| formula | symmetry | system | expt. | theory | computed electronic band gap [eV] |
|---|---|---|---|---|---|
| SrSnO3 | Imma | +1.5% shear strain between [010] and [100] | unstrained SrSnO3 (Pnma): optical gap 4.1 eV (roughly, an indirect gap, at an unstated temperature) | EV93 | 2.26 |
| Ti₃MoC₂N₂ | P4mm | - | - | HISS | 0.00 |